Simulation summary

* Nb2Ti3Ir (R-3m, No. 166): DFT-HSE06 bulk modulus B_0 183 GPa
* CaPd7 (Fm-3m): SevenNet-l3i5 (machine-learned potential) bulk modulus B_0 141 GPa
* ZrPtGe (F-43m, No. 216): PET-OMat-S (machine-learned potential) bulk modulus B_0 142 GPa
* NaSnIrH6 (P3m1, No. 156): DFT-PBEsol bulk modulus B_0 23 GPa
* Ba2Mg2As2O (I4/mmm, No. 139): DFT-PBEsol bulk modulus B_0 44 GPa
* InAl4NAs4 (R3m, No. 160): DFT-PBEsol bulk modulus B_0 78 GPa
* LiSrP (P4/nmm, No. 129): PET-OMat-S (machine-learned potential) bulk modulus B_0 44 GPa
* ordered In0.25Ga0.5Al0.25Sb0.5As0.5 (Cm, No. 8): DFT (LDA) bulk modulus B_0 60 GPa
* Ga2B2AsP3 (Pm, No. 6): DFT-PBEsol bulk modulus B_0 110 GPa
* MoW2N3 (Cm, No. 8): PET-MAD-S 1.6 (machine-learned potential) bulk modulus B_0 321 GPa
* ordered ZnS0.8Te0.2 (Imm2, No. 44): Stillinger-Weber (force field) bulk modulus B_0 90 GPa
* VMo (Imma): MACE-MPA-0 (machine-learned potential) bulk modulus B_0 264 GPa
* ordered ScSb0.2P0.8 (Immm, No. 71): DFT-PBEsol bulk modulus B_0 95 GPa
* Y6Ge3SeS2 (C2/m, No. 12): DFT-PBEsol bulk modulus B_0 77 GPa
* RbTlSn2Cl6 (R3, No. 146): PET-OMAD-S (machine-learned potential) bulk modulus B_0 12 GPa
* CdHg2S2Se (C2): PET-OMat-S+D3(BJ) (machine-learned potential) bulk modulus B_0 31 GPa
* ordered Cd0.75Zn0.25Se0.625Te0.375 (P3m1, No. 156): Stillinger-Weber (force field) bulk modulus B_0 51 GPa
* IrGe2 (I4/mcm, No. 140): PET-OMat-S (machine-learned potential) bulk modulus B_0 149 GPa
* CsBaAs (P4/nmm, No. 129): PET-OMAD-S (machine-learned potential) bulk modulus B_0 14 GPa
* In2AlP2As (I-4m2, No. 119): DFT-PBEsol bulk modulus B_0 69 GPa
* ordered Mg0.5Zn1.5OS (C2, No. 5): MACE-MPA-0 (machine-learned potential) bulk modulus B_0 80 GPa
* antiperovskite Cr3GaN (Pm-3m): DFT-r2SCAN bulk modulus B_0 261 GPa
* CaLaZnTaO6 (Cm): HISS+SOC bulk modulus B_0 164 GPa
* HfPb2GeO8 (Cmm2, No. 35): PET-OMAD-S (machine-learned potential) bulk modulus B_0 171 GPa
* CaHgBr2 (R-3m, No. 166): PET-MAD-S 1.6 (machine-learned potential) bulk modulus B_0 7 GPa
* ordered Al0.5In0.5P0.25As0.25Sb0.5 (Fmm2, No. 42): MACE-MPA-0 (machine-learned potential) bulk modulus B_0 56 GPa
* SrGa2O4 (P2_1/m, No. 11): SevenNet-0 (machine-learned potential) bulk modulus B_0 123 GPa
* Mg3Y3PdSi2 (P-62m, No. 189): PET-OMat-S (machine-learned potential) bulk modulus B_0 73 GPa
* CuInTe2 (I-42d, No. 122): PET-OMAD-S (machine-learned potential) bulk modulus B_0 48 GPa [experiment: bulk modulus = 45 GPa (at room temperature)]
* CsKAs2O4 (C2): DFT-PBEsol bulk modulus B_0 23 GPa
* La2NbVO8 (I-4m2, No. 119): PET-OMat-S (machine-learned potential) bulk modulus B_0 105 GPa
* Ag2Ni3In (R-3m): DFT-PBEsol bulk modulus B_0 141 GPa